First-principles data

Calculations on MgPtZn2 in I4/mmm with GGA-PBEsol yield a volume of 15 Å³ per atom.

With r²SCAN, we obtain for the (011) surface of MnTa3O6 in Immm a surface energy of 0.9 J/m².

Calculations on tetragonal K3MoO5 in No. 129 with r2SCAN+U yield a largest atomic moment of 0.92 μB, a magnetisation of 0.00 T and a lead of parallel spins over the best other order of -3 meV per magnetic atom.

With r²SCAN, we obtain for orthorhombic LaNi2As2 in No. 44 a magnetic moment of 0.0 μB per atom.

With r²SCAN, we obtain for trigonal Ta10Ge6Si (2-1-12) in No. 162 a work function of 4.3 eV.

With r2SCAN+rVV10, with faces that a learned potential relaxed and DFT didn't, we obtain for tetragonal ordered Hg0.5Zn0.5SiAs2 in No. 121 (face: (0 0 1)) a formation energy of a 5 nm particle, from slabs that a learned potential relaxed and DFT didn't of 0.046 eV per atom.

With rev-vdW-DF2, we obtain for trigonal BiSeBr in No. 164 a barrier to sliding of 1.22 meV/Å² and a barrier to sliding, at the harder gap if there are two of 2.96 meV/Å².

Calculations on CoNi2Se in P4/nmm with r²SCAN (remark: the magnetic order is undecided) yield a magnetic moment of 0.8 μB per atom.

Calculations on hexagonal Mg2Sn3O8 in No. 186 with r²SCAN yield a volume of 12 Å³ per atom.

Calculations on LiVO3 in P21/c with r2SCAN+U yield a computed least direct gap of 3.50 eV. Experimentally, LiVO3 (C2/c) has a band gap of 3.1 eV (powder, 295 K, diffuse reflectance).

Calculations on orthorhombic InF3 in No. 62 with r2SCAN+rVV10 yield a density of 5.90 g/cm³ and a cohesive energy of 4.10 eV/atom. Measurements on InF3 (R-3c) find a cohesive energy of 4.31 eV per atom (heats of formation). Measurements on InF3 (hexagonal, R-3c) find a density of 4.39 g/cm³ (298 K).

With GGA-PBEsol, we obtain for tetragonal Pa4ZrN5 in No. 87 a bulk modulus of 242 GPa.

With r²SCAN, we obtain for Rh5Cu3Be8 in Pm-3m a density of 7.91 g/cm³, an energy above competing phases of 18 meV/atom, a cohesive energy of 4.86 eV/atom and a states at Fermi level of 0.20 per eV per atom.

Calculations on rhombohedral SrSnN2 in No. 166 with r2SCAN+rVV10 yield a density of 6.80 g/cm³, an energy above competing phases of 61 meV/atom and a cohesive energy of 4.26 eV/atom.

Calculations on trigonal Na2LiSi2B6 in No. 164 with HSE yield a computed band gap of 1.9 eV.

Calculations on orthorhombic PtSbAs (001) in No. 62 with r²SCAN yield a surface energy of 0.9 J/m².

Calculations on Co2Pt3Ga in Immm with r²SCAN yield a computed band gap of 0.0 eV.

With r²SCAN, we obtain for rhombohedral KZr2O2N in No. 166 a volume of 13 Å³ per atom.

Calculations on hexagonal YNi2Zn3 in No. 191 with GGA-PBEsol yield a shear modulus of 56 GPa and a Young's modulus of 146 GPa.

Calculations on cubic LiAg3Se2 in No. 224 with r2SCAN+rVV10 yield a formation energy of -0.4 eV per atom.

Calculations on tetragonal VNi2Be (001) in No. 123 (non-spin-polarized) with r²SCAN yield a surface energy of 2.6 J/m².

With r2SCAN+rVV10, we obtain for rhombohedral Rb4CaCl6 in No. 167 a density of 2.82 g/cm³, an energy above competing phases of -8 meV/atom and a cohesive energy of 3.67 eV/atom.

Calculations on trigonal ordered Sc1.5In0.5ZrN3 in No. 164 with r²SCAN yield a volume of 13 Å³ per atom.

Calculations on monoclinic InTe in No. 12 with r2SCAN+rVV10 yield a volume of 36 Å³ per atom. In experiments on InTe (Fm-3m), the volume is 29.22 Å³/atom (diffraction).

Calculations on the (111) surface of L12 CoNi3 in Pm-3m (slab: large) with RPBE yield an adsorption energy of O by RPBE of 0.23 eV.

With r2SCAN+U, we obtain for CuNbO3 in R3c a shear modulus of 42 GPa and a Young's modulus of 115 GPa.

Calculations on orthorhombic Mn2SnN3 in No. 36 with r²SCAN yield a bulk modulus of 136 GPa.

With the study of adsorption in HSE06+D4 (starting from r2SCAN+rVV10's structures), we obtain for orthorhombic Pr2ZrS5 (011) in No. 62 an adsorption energy of CO by HSE06+D4 of -0.51 eV.

Calculations on monoclinic Ti2GaAl4Ge (112) in No. 12 with GGA-PBEsol yield a surface energy of 1.5 J/m².

With r2SCAN+rVV10, we obtain for Lu8Hf3Se18 in C2 a density of 7.33 g/cm³, an energy above competing phases of 39 meV/atom and a cohesive energy of 5.52 eV/atom.

Calculations on rhombohedral Ba7Nb6O21 in No. 166 with r2SCAN+rVV10 yield a formation energy of -3.3 eV per atom.

Calculations on orthorhombic HgZn2S3 in No. 43 with HSE yield a computed band gap of 2.1 eV.